Formula & Space group & Case & experiment & Functional & Remark & Result \\
\hline
intermetallic Sc5PdSn4 & P4/mmm, #123 & - & - & PET-OMAD-S (machine-learned potential) & without LO-TO splitting & highest-frequency Γ mode without LO–TO splitting 228 1/cm \\
intermetallic Al2V3Mo2 & C2/m, #12 & in the unit cell of Hf2V3Mo2 & - & DFT-PBEsol & - & N(E) within ~0.2 eV of E_F 0.793 states/eV per atom \\
intermetallic TaMoCo & P3m1, #156 & - & - & mBEEF & - & N(E) within ~0.2 eV of E_F 0.817 states/eV per atom; mean carrier speed at the Fermi energy 3.596 10⁵ m/s; electron spin polarization in an energy window around E_F -15.15 %; highest spin magnetic moment among all atomic sites 1.657 μ_B \\
intermetallic Fe2Pd3Au & P4/mmm, #123 & (100)-layered antiferromagnetic order & - & DFT-r2SCAN & - & net magnetization 0.00 μB/atom \\
MgCdSe2 (magnesium cadmium selenide) & P4/mmm, #123 & - & - & DFT-PBEsol & - & N(E) within ~0.2 eV of E_F 0.150 states/eV per atom \\
intermetallic Cu3Co5 & Pmm2, #25 & - & - & MACE-MPA-0 (machine-learned potential) & without LO-TO splitting & highest-frequency Γ mode without LO–TO splitting 258 1/cm \\
Ti4GaSn & P-6m2 & - & - & DFT-r2SCAN & - & N(E) within ~0.2 eV of E_F 0.904 states/eV per atom \\
ScNiO3 (scandium nickel oxide) & R3c, #161 & - & - & rSCAN & - & N(E) within ~0.2 eV of E_F 0.142 states/eV per atom; electron spin polarization in an energy window around E_F 100 %; highest spin magnetic moment among all atomic sites 0.940 μ_B \\
ε-Ti2N & - & -1.5% uniaxial deformation along [001] & unstrained Ti2N (P42/mnm): volume = 12.37 Å³/atom (diffraction) & r2SCAN+D3(BJ) & - & volume 12.0 A^3/atom \\
CaSnS2 (calcium tin sulfide) & P4/nmm, #129 & P21/m starting geometry & - & DFT-r2SCAN & - & volume 24.1 A^3/atom \\
SnPbSe2 (tin lead selenide) & P4/mmm, #123 & - & - & DFT-r2SCAN & - & formation energy from the elements -0.54 eV atom⁻¹ \\
ReIr3 & P63/mmc & - & - & OFR2 & - & volume 14.2 A^3/atom \\
intermetallic NiCu5 & R32, #155 & - & - & DFT-PBEsol & - & N(E) within ~0.2 eV of E_F 0.433 states/eV per atom \\
ZrSnS4 (zirconium tin sulfide) & P-4m2, #115 & - & - & DFT-r2SCAN & - & crystallographic density D_x 3.933 g/cc; average nearest-neighbor distance ⟨d_NN⟩ 2.561 Å; unit-cell edge length a 7.373 Å; c 10.51 Å; avg. NN distance at the Zr site (6 neighbors) 2.577 Å \\
VWSi2C4 & P3m1 & - & - & DFT-r2SCAN & - & crystallographic density D_x 6.307 g/cc; average nearest-neighbor distance ⟨d_NN⟩ 1.906 Å; unit-cell edge length a 3.101 Å; c 10.72 Å; avg. NN distance at the V site (4 neighbors) 1.933 Å \\
BaTaNO2 & Imma & - & - & DFT-HSE06 & - & unit-cell edge length a 5.795 Å; cell length b 8.143 Å; c 5.823 Å; crystallographic density D_x 8.806 g/cc; average nearest-neighbor distance ⟨d_NN⟩ 2.204 Å \\